{"formula": "r-BN", "case": "isolated sheet, 4 layers", "xc": "rev-vdW-DF2", "electron effective mass m* [mₑ]": 0.50}
{"formula": "Bi2Se3", "sg": "Pnma", "case": "(010) surface, 8.2 Å film", "xc": "DFT-PBEsol", "specific surface energy [J/m2]": 0.35}
{"formula": "YTeF", "sg": "R-3m", "case": "(11-20) surface, 6.1 Å film", "xc": "DFT-PBEsol", "theoretical VBM–CBM gap [eV]": 1.07}
{"formula": "GaInPAs", "sg": "R3m", "case": "(11-20)-oriented surface, 4.1 Å film", "xc": "DFT-PBE", "electron affinity [eV]": 3.62}
{"formula": "AlGa2InP4", "sg": "R3m", "xc": "DFT-PBEsol", "unit cell dimension a [angstrom]": 3.924, "cell parameter along the c axis [angstrom]": 38.60}
{"formula": "3R-TaS2", "sg": "R3m", "case": "isolated sheet, 2 layers", "xc": "r2SCAN+D3(BJ)", "theoretical VBM–CBM gap [eV]": 0.00}
{"formula": "HfTaCN", "sg": "P1", "case": "Bi substituting for Hf (site 2 of 3), 1 in 6", "xc": "DFT-PBEsol", "average DOS within approximately ±0.4 eV of the Fermi level [states/eV per atom]": 0.286}
{"formula": "ordered MgCl1.5Br0.5", "sg": "P-6m2", "case": "(11-20)-oriented surface, 4.3 Å film", "xc": "DFT (LDA)", "remark": "doubtful: it includes the strain energy of another functional's geometry", "specific surface energy [J/m2]": 0.21}
{"formula": "NbHfO4", "sg": "Pmmn", "case": "(010)-oriented surface, 7.2 Å film", "xc": "DFT-PBE", "mean nearest-neighbor separation [angstrom]": 2.010, "slab thickness d between the centres of the outermost atoms [angstrom]": 5.743, "minimum interatomic distance [angstrom]": 1.968}
{"formula": "VTiSi4", "sg": "F222", "xc": "DFT-r2SCAN", "remark": "doubtful: it includes the strain energy of another functional's geometry", "E_form [eV per atom]": -0.47}
{"formula": "zircon-type LuPO4", "case": "(110)-oriented surface, 7.2 Å film", "xc": "DFT-PBEsol", "theoretical minimum vertical band gap [eV]": 4.555, "lab value": "bulk LuPO4 (I41/amd): optical gap = 8.6 eV (host exciton creation energy)"}
{"formula": "CuCo", "sg": "R-3m", "case": "(11-20)-oriented surface, 4.9 Å film", "xc": "DFT-PBEsol", "electron work function [eV]": 4.53}
{"formula": "ordered Cd0.6Zn0.4S", "sg": "Cm", "xc": "PET-OMat-S (machine-learned potential)", "volume [A^3/atom]": 23.6}
{"formula": "PdNiGeSi", "sg": "Pmm2", "case": "(110) surface, 9.3 Å film", "xc": "DFT-PBE", "electron work function [eV]": 4.64}
{"formula": "ordered Ge1.5Si1.5N4", "sg": "P-6", "xc": "revPBE+D3(BJ)", "theoretical max. energy gap near EF [eV]": 3.083, "theoretical occupied-unoccupied gap [eV]": 3.083}
{"formula": "ordered W0.5Mo0.5Se2", "sg": "P-6m2", "case": "neutral lithium interstitial, 24-atom cell, from the pure elements", "xc": "DFT-r2SCAN", "remark": "doubtful: it includes the strain energy of another functional's geometry", "E_form [eV]": -0.35}
{"formula": "WInAl5O12", "sg": "P1", "xc": "DFT-PBE", "mean separation ⟨d⟩ between aluminum and its 6 closest neighbors [angstrom]": 1.980}
{"formula": "NbNaO3", "sg": "R3c", "xc": "MACE-MPA-0 (machine-learned potential)", "volume [A^3/atom]": 12.6, "lab value": "volume = 11.93 Å³/atom (84 K, diffraction)"}
{"formula": "antifluorite PbMg2", "case": "(110)-oriented surface, 9.8 Å film", "xc": "DFT-r2SCAN", "remark": "doubtful: it includes the strain energy of another functional's geometry", "specific surface energy [J/m2]": 0.59}
{"formula": "TaNb3N4", "sg": "Imm2", "case": "(100) surface, 7.3 Å film", "xc": "DFT-PBEsol", "specific surface energy [J/m2]": 3.27}
{"formula": "ordered Ge0.5Sn0.5C", "sg": "R3m", "xc": "DFT-PBE", "unit cell dimension a [angstrom]": 3.424, "cell parameter along the c axis [angstrom]": 17.54, "calculated density [g/cm^3]": 6.025, "mean nearest-neighbor separation [angstrom]": 1.842, "minimum interatomic distance [angstrom]": 1.548}
{"formula": "ordered Hg0.5Zn0.5S", "sg": "P3m1", "case": "silver replacing mercury (site 1 of 2), 1 in 8", "xc": "PBE+D4", "remark": "doubtful: the moment doesn't fit the electron count, so bands are partly filled on this k-mesh", "net magnetic moment of the simulation cell (spin only) [μ_B]": 0.554, "largest local spin magnetic moment μ_spin [μ_B]": 0.107}
{"formula": "fcc Ti", "case": "(001)-oriented surface, 6.2 Å film", "xc": "DFT-PBE", "specific surface energy [J/m2]": 1.63, "lab value": "Ti (phase not stated): mean surface energy = 1.7 J/m² (high temperature, printed temperature unit doubtful)"}
{"formula": "Sr2K5P3", "sg": "I4/mmm", "xc": "PBEsol+D3(BJ)", "remark": "doubtful: it includes the strain energy of another functional's geometry", "E_form [eV per atom]": -0.53}